Simulation summary

Q: What does HSE06 hybrid DFT give for ilmenite NiTiO3 in R-3 (+2% uniaxial strain along [0001], other dimensions held)?
A: The calculated bandgap is 4.08 eV.

Task: estimate the DFT-LDA result for Ga1 Sc1 in Pnma, No. 62 (remark: doubtful: it includes the strain energy of another functional's geometry).
Answer: ΔH_f -0.63 eV/atom

Q: What does DFT (PBEsol) give for Co1 Pd1 Pt4 in Pmmm, No. 47 (same cell size and shape as PdCoNi4)?
A: The electronic density of states near the Fermi level (within about 0.2 eV) is 1.145 states/eV per atom, the spin polarization near the Fermi level is -2.27 %, the largest on-site spin moment is 1.260 μB, the MCA energy (positive for easy-axis anisotropy) is 0.027 meV atom⁻¹, the magneto-crystalline anisotropy energy (MAE) per volume (positive values favour an easy axis) is 0.382 MJ/m³ and the orbital magnetic moment μ_L of the most magnetic species is -0.010 μB.

Task: estimate the r2SCAN meta-GGA result for anti-rutile dititanium nitride.
Answer: cell volume per atom 12.3 Å3/atom
As measured, Ti2N (P42/mnm) has a volume of 12.37 Å³/atom (diffraction).

Q: What does r2SCAN+D3(BJ) give for ordered Ga0.625Al0.375Te0.125Se0.875 in P3m1, No. 156 (3 GPa)?
A: The cell volume per atom is 23.4 Å3/atom.

Task: estimate the PET-MAD-S 1.6 (machine-learned potential) result for Ra1 S1 Sr1 Te1 in P2/m, No. 10 (Pm ordering, 67% unlike pairs).
Answer: cell volume per atom 36.9 Å3/atom

Task: estimate the r2SCAN meta-GGA result for Ge1 Pd1 Ti1 in P-62m, No. 189 (+2.4% axial strain along [0001] at fixed cross-section).
Answer: nearest-neighbor distance averaged over all atoms 2.573 Å, shortest Ti nearest-neighbour distance 2.729 Å and maximum first-shell Ti–neighbour separation r_max 3.053 Å

Q: What does HSE06 hybrid DFT give for BaP2HfO6 in R-3m (on the lattice of BaB2HfO6) (remark: doubtful: a control may not isolate what it is meant to, or may not be quite as described)?
A: The calculated min. direct gap is 4.671 eV.

Q: What does r2SCAN+rVV10 give for Pt3 Sb4 Sr2 Zr1 in P-4m2, No. 115?
A: The electronic density of states near the Fermi level (within about 0.2 eV) is 0.425 states/eV per atom.

Task: estimate the DFT (PBEsol) result for TaV5Nb in P-1 (at 20 GPa).
Answer: cell volume per atom 13.1 Å3/atom

Task: estimate the r2SCAN meta-GGA result for Al5 Rh2 Ti1 in Cm, No. 8 (+1.6% axial strain in the [001] direction).
Answer: cell parameter a 18.24 Å, b 2.933 Å, c-axis length 4.456 Å, density 5.417 g/cc, nearest-neighbor distance averaged over all atoms 2.554 Å and shortest Ti nearest-neighbour distance 2.698 Å

Q: What does DFT (PBEsol) give for Fe4PtNi in Cmmm (+1.6% biaxial strain in the (001) plane)?
A: The electronic density of states near the Fermi level (within about 0.2 eV) is 0.940 states/eV per atom, the spin polarization near the Fermi level is -16.68 %, the largest on-site spin moment is 2.587 μB, the E_strain is 2.056 meV atom⁻¹ and the average in-plane normal stress (+ tensile, − compressive) is 1.951 GPa.

Task: estimate the DFT (PBEsol) result for EuFe5 in P6/mmm.
Answer: ΔH_f 0.17 eV/atom

Q: What does PET-OMat-S (machine-learned potential) give for HfRuSi in Pnma?
A: The cell volume per atom is 15.9 Å3/atom.

Q: What does DFT-LDA give for Hg1 Pb2 S1 Te2 in I4/mmm, No. 139?
A: The electronic density of states near the Fermi level (within about 0.2 eV) is 0.119 states/eV per atom.

Q: What does DFT (PBEsol) give for Co3 Hg1 Zn2 Zr3 in Amm2, No. 38 (-4.5% biaxial strain in (001), no Poisson relaxation)?
A: The magnetization M is 0.02 μB per atom.

Task: estimate the PET-OMat-S (machine-learned potential) result for Nb2 O6 Sc1 in P2_1, No. 4 (+2% axial strain in the [100] direction).
Answer: E_strain 2.157 meV atom⁻¹ and uniaxial tensile stress (negative in compression) 2.826 GPa

Task: estimate the DFT (PBEsol) result for corundum-type Mg4Ta2O9 in P-3c1, No. 165 (6 GPa).
Answer: cell volume per atom 10.4 Å3/atom
Measurements on Mg4Ta2O9 (P-3c1) at ambient pressure find a volume of 10.82 Å³/atom (diffraction).

Task: estimate the HSE06+D3 result for C5H4F2OS2 in C2/c, No. 15.
Answer: cell volume per atom 13.2 Å3/atom

Q: What does PET-MAD-S 1.6 (machine-learned potential) give for NiAs-type niobium monosulfide (7.5 GPa)?
A: The cell volume per atom is 15.0 Å3/atom.
When NbS (P63/mmc) at ambient pressure is measured, the volume is 15.42 Å³/atom (diffraction).

Q: What does DFT (PBEsol) give for Hf5Zr3N8 in P2/m (-1.5% biaxial strain in the (001) plane)?
A: The calculated bandgap is 0.00 eV.

Task: estimate the HSE06 hybrid DFT result for Bi2 Pb1 Sn2 in I4/mmm, No. 139 (same cell size and shape as Sn2HgBi2) (remark: doubtful).
Answer: electronic density of states near the Fermi level (within about 0.2 eV) 0.513 states/eV per atom

Task: estimate the r2SCAN meta-GGA result for C5 Nb2 Ta2 V1 in R3m, No. 160 ((0001) in-plane biaxial strain of +1.5%) (remark: doubtful).
Answer: E_strain 8.246 meV atom⁻¹

Task: estimate the SevenNet-0 (machine-learned potential) result for Ag2 Ge1 O4 Pb1 in I222, No. 23.
Answer: cell volume per atom 15.4 Å3/atom

Q: What does DFT (PBEsol) give for Ba2 O6 Pr1 Ru1 in P4/mmm, No. 123 (P4/mmm ordering, 67% unlike pairs)?
A: The electronic density of states near the Fermi level (within about 0.4 eV) is 0.585 states/eV per atom, the spin polarization near the Fermi level is 12.80 %, the largest on-site spin moment is 1.178 μB and the configurational energy (Fm-3m ordering taken as zero) is 62.92 meV atom⁻¹.
As measured, Ba2 O6 Pr1 Ru1 (P21/c) has an ordered moment of 2.2 μB (powder, for Pr, 7 K, neutron diffraction).

Q: What does DFT (PBEsol) give for scandium niobate in Cmmm, No. 65 (+1.6% axial strain along [100] at fixed cross-section)?
A: The hole effective mass m_h* harmonically averaged over directions is 2.156 mₑ, the E_strain is 4.074 meV atom⁻¹ and the uniaxial tensile stress (negative in compression) is 7.320 GPa.

Task: estimate the r2SCAN+D3(BJ) result for Se4 Ta1 Te2 Ti2 in P3m1, No. 156 ((0001) in-plane biaxial strain of -2%).
Answer: cell volume per atom 23.7 Å3/atom

Q: What does PET-OMat-S (machine-learned potential) give for In4Al3Sb4As3 in Imm2?
A: The Debye temperature from elastic constants is 236.8 K.

Q: What does LAK give for silver ((111) in-plane biaxial strain of +1.5%)?
A: The electronic density of states near the Fermi level (within about 0.2 eV) is 0.276 states/eV per atom and the ⟨v_F⟩ is 14.45 10⁵ m/s.

Task: estimate the DFT (PBEsol) result for rock-salt ZnS in Fm-3m (-2.4% biaxial strain in the (001) plane).
Answer: electronic density of states near the Fermi level (within about 0.2 eV) 0.176 states/eV per atom, ⟨v_F⟩ 4.030 10⁵ m/s, E_strain 10.74 meV atom⁻¹ and average in-plane normal stress (+ tensile, − compressive) -4.623 GPa

Q: What does PET-OMat-S (machine-learned potential) give for Ni3 Ti1 in Pmmn, No. 59?
A: The ΔH_f is -0.43 eV/atom.
In experiments on Ni3 Ti1 (P63/mmc), the formation enthalpy is -140.3 kJ/mol, or -0.3635 eV/atom.

Q: What does DFT (PBEsol) give for P9 S2 Se4 in P-1, No. 2 (same cell size and shape as As9Se4S2)?
A: The calculated bandgap is 0.00 eV.